DFT results

lithium oxide chloride (Li3OCl) (Pm-3m) / DFT-r2SCAN / volume: 11 Å³/atom
BiMg24Al15N32 (P1) / r2SCANh / volume: 11 Å³/atom
BiPt2O4 (I41/a) / DFT-r2SCAN / volume: 13 Å³/atom
Gd2OS2 (Pnma) / DFT-r2SCAN / volume: 21 Å³/atom; vs observed: Gd2OS2 (P21/c): volume 19.89 Å³/atom (293 K, diffraction)
niccolite (nickel monoarsenide) / DFT-PBEsol / volume: 14 Å³/atom; vs observed: volume 14.07 Å³/atom (diffraction)
skutterudite-type NiSb3 / DFT-r2SCAN / volume: 24 Å³/atom
Y10Tl4C3 (I4/mmm) / DFT-r2SCAN / volume: 25 Å³/atom
indium(II) sulfide (InS) (R3m) / HSE06+D3 / volume: 25 Å³/atom; vs observed: InS (Pnnm): volume 23.29 Å³/atom (diffraction)
ScHf2Sn (Cmcm) / DFT-r2SCAN / volume: 23 Å³/atom
tin hexathiohypodiphosphate (Sn2P2S6) (R-3) / vdW-DF-cx / volume: 24 Å³/atom; vs observed: Sn2P2S6 (P21/c): volume 22.66 Å³/atom (diffraction)
CaZn8Fe3(PO4)8 (P-1) / r2SCAN+U / volume: 12 Å³/atom
Hf2B (R-3m) / DFT-r2SCAN / volume: 18 Å³/atom
Sr5Mn5O13 (P4/m) / r2SCAN+rVV10 / volume: 12 Å³/atom; vs observed: volume 12.29 Å³/atom (293 K, diffraction)
manganese mononitride (MnN) (F-43m) / DFT-r2SCAN / volume: 11 Å³/atom
TaNb2O6 (P21/c) / DFT-r2SCAN / volume: 12 Å³/atom
Tm6NpO12 (R-3) / DFT-r2SCAN / volume: 13 Å³/atom